| crystal | space group | case | method | remark | result | lab value |
|---|---|---|---|---|---|---|
| L21 Co$_{2}$FeSi | - | -1.2% [001] uniaxial strain | HSE06 hybrid DFT | - | magnetic moment 1.50 μB per atom | unstrained Co2FeSi (L2_1 Heusler, Fm-3m): saturation moment per atom 1.492 μB (5 K, SQUID magnetometry) |
| BaIrNiCu | R3m | (0001)-plane biaxial strain: +0.8% | GGA-PBEsol | without LO-TO splitting | maximum zone-center phonon frequency (no LO-TO splitting) 235 cm^-1 | - |
| Ag$_{3}$Al$_{5}$ | Pmm2 | - | PET-MAD-S 1.6 (machine-learned potential) | - | volume 16.3 Å3/atom | - |
| Ga$_{5}$AlSb$_{6}$ | P3m1 | - | GGA-PBEsol | - | E$_{form}$ -0.12 eV atom⁻¹ | - |
| Zr3Pd4Bi2As2 | I-42m | - | r2SCAN meta-GGA | - | volume 22.2 Å3/atom | - |
| RbHgInF$_{6}$ | P312 | constrained to the RbHgScF$_{6}$ lattice | GGA-PBEsol | without LO-TO splitting | maximum zone-center phonon frequency (no LO-TO splitting) 460 cm^-1 | - |
| Hf2ZrNbN4 | P3m1 | - | AM05 | doubtful: it includes the strain energy of another functional's geometry | E$_{form}$ -1.62 eV atom⁻¹ | - |
| Rh$_{2}$AgCu$_{3}$ | P4/mmm | constrained to the Rh$_{2}$AgZn$_{3}$ lattice | r2SCAN meta-GGA | - | mean distance to the closest neighbouring atom 2.605 Å; ⟨d$_{NN}$⟩ (Cu site, 14-fold coordination) 2.805 Å | - |